Computed values

Task: estimate the DFT (PBEsol) result for Hg3 Mg2 S5 (Imm2).
Answer: atomic volume 24.2 Å³/atom

Q: What does CHGNet 0.3.0 (machine-learned potential) give for Cd4 O4 P1 Y1 (P4/mmm) (+2.4% biaxial strain in the (001) plane)?
A: The atomic volume is 17.2 Å³/atom.

Experiment gives Al2Se3 (Cc) a volume of 24.63 Å³/atom (diffraction).
Q: What does DFT (PBEsol) give for Al2Se3 (R3)?
A: The atomic volume is 24.3 Å³/atom.

Q: What does DFT (LDA) give for Ag (Fm-3m)?
A: The mean Fermi velocity ⟨v$_F$⟩ is 14.35 10⁵ m/s.

Q: What does PET-MAD-S 1.6 (machine-learned potential) give for Cu1 H2 Li1 (P4/mmm)?
A: The wavenumber of the lowest-lying optical phonon at the Brillouin zone centre (negative if imaginary) is -65.96 cm-1.

Task: estimate the PET-MAD-S 1.6 (machine-learned potential) result for LaZnSn (Ima2) (remark: doubtful: it relaxed to a cell whose proportions differ from the given one's by over 8%).
Answer: atomic volume 26.3 Å³/atom

Q: What does DFT (PBEsol) give for Bi1 Ge2 Sb3 Te8 (Cm)?
A: The minimum first-shell coordination distance d$_{min}$ of Sb is 2.992 Å and the first-shell Sb bond distance (max.) is 3.256 Å.

When Ni2In (P63/mmc) at ambient pressure is measured, the volume is 13.56 Å³/atom (diffraction).
Task: estimate the PET-OMAD-S (machine-learned potential) result for hexagonal Ni2In (P63/mmc) (at 6 GPa).
Answer: atomic volume 13.0 Å³/atom

Task: estimate the SevenNet-l3i5 (machine-learned potential) result for In1 N4 Sc3 (Pmmn).
Answer: atomic volume 14.0 Å³/atom

Task: estimate the rigid-ion Morse (force field) result for Sc2O3 (R-3c) (+1% uniaxial strain along [0001]).
Answer: ΔE vs. the undeformed cell 0.818 meV atom⁻¹ and uniaxial stress (+ tensile, − compressive) 2.214 GPa

Q: What does DFT (PBE) give for Mo3 S8 W1 (P$\bar{6}$m2) (-2% biaxial strain in the (0001) plane)?
A: The calculated direct band gap is 1.853 eV.

Q: What does DFT (PBEsol) give for As1 Ga3 P1 Sb1 (P3m1)?
A: The wavenumber of the lowest-lying optical phonon at the Brillouin zone centre (negative if imaginary) is 45.26 cm-1.

Task: estimate the SevenNet-l3i5 (machine-learned potential) result for MgSnNb2O8 (Amm2).
Answer: atomic volume 14.4 Å³/atom

Q: What does DFT (LDA) give for a free-standing 2D crystal of Bi2 Fe1 Se4 (+3% biaxial strain in its plane) (remark: doubtful)?
A: The mean density of states in a window of roughly ±0.2 eV centred on E$_F$ is 0.868 states/eV per atom.

Q: What does DFT (PBEsol) give for Ge1 N4 Si2 (P2$_1$/m)?
A: The m$_h$* (harmonic average over directions) is 1.114 m_0.

Experiment gives Ag1 Cd1 (Pm-3m) a volume of 18.46 Å³/atom (diffraction).
Q: What does revPBE give for Ag1 Cd1 (P$\bar{6}$m2)?
A: The atomic volume is 20.1 Å³/atom.